Computed values

r²SCAN+U predicts that Au2 Fe1 O4 Rh1 (space group R-3m) has a V/N of 13 Å³ per atom. r2SCAN meta-GGA gives PdS (space group P42/mmc) a V/N of 19 Å³ per atom. In experiments on PdS (P42/m), the volume is 17.08 Å³/atom (diffraction). r2SCAN meta-GGA gives Cl6 K1 V1 (space group C2/c) a V/N of 25 Å³ per atom. r2SCAN meta-GGA gives P1 Si1 (space group P4_2/m) a V/N of 24 Å³ per atom. In the lab, P1 Si1 (Cmc21) shows a volume of 20.64 Å³/atom (293 K, diffraction). r²SCAN+rVV10 predicts that Cu4 Ge3 Li7 Mg1 Si1 (space group P-42m) has a V/N of 13 Å³ per atom. r2SCAN meta-GGA predicts that Bi1 Na2 S4 Sb1 (space group P2_1/m) has a V/N of 24 Å³ per atom. r²SCAN+rVV10 gives Cu1 Ge1 Mg4 Pd3 Sb3 (space group R3m) a V/N of 20 Å³ per atom. r²SCAN+rVV10 gives rhombohedral GeSb2Te4 a V/N of 31 Å³ per atom. r2SCAN meta-GGA predicts that Cr4 Mo1 N6 Ti1 (space group Pmmn) has a V/N of 9 Å³ per atom. r2SCAN meta-GGA predicts that Be2 N2 Zn1 (space group R-3m) has a V/N of 9 Å³ per atom. r2SCAN meta-GGA predicts that Ni1 Pt1 S2 (space group I4_122) has a V/N of 17 Å³ per atom. r²SCAN+rVV10 gives Au1 In3 Te5 (space group R3) a V/N of 34 Å³ per atom. HSE06 hybrid DFT gives Ca2SnTeO7 (space group Imma) a V/N of 13 Å³ per atom. r²SCAN+rVV10 gives Hg1 Pt1 Sb1 (space group F-43m) a V/N of 22 Å³ per atom. r2SCAN meta-GGA predicts that Ba2AlNbO6 (space group Fm-3m) has a V/N of 13 Å³ per atom. r2SCAN meta-GGA predicts that As2 Hg1 (space group P2_1/c) has a V/N of 28 Å³ per atom. r²SCAN+rVV10 predicts that Bi2 Nb4 Si1 (space group I4/mcm) has a V/N of 20 Å³ per atom. r²SCAN+rVV10 gives Sb2 Sr2 Zn1 (space group Pm) a V/N of 31 Å³ per atom. r2SCAN meta-GGA predicts that Gd1 O6 Sc1 W1 (space group Pna2_1) has a V/N of 12 Å³ per atom. r2SCAN meta-GGA predicts that MgTeO4 (space group I-4) (no spin) has a V/N of 22 Å³ per atom. r2SCAN meta-GGA predicts that As1 Mg1 Sb3 Sn3 (space group Pm-3m) has a V/N of 27 Å³ per atom. GGA-PBEsol predicts that Al1 Ga1 Y1 (space group P6_3/mmc) has a V/N of 20 Å³ per atom. r2SCAN meta-GGA predicts that B1 Lu1 N2 (space group P2_1) has a V/N of 11 Å³ per atom. r2SCAN meta-GGA gives Ti4AlSiN2 (space group Pmmn) a V/N of 13 Å³ per atom.